At the GGA-PBE level, CsReS4 in I4_1/amd, #141 (remark: without LO-TO splitting) shows a highest Γ-point phonon frequency of 501 1/cm.
Measurements on CaF2 (fluorite, Fm-3m) find a highest zone-centre phonon of 323 cm⁻¹ (single crystal, 300 K, Raman spectroscopy). At the GGA-PBE level, CaF2 in Pnma, #62 (remark: without LO-TO splitting) shows a highest Γ-point phonon frequency of 404 1/cm.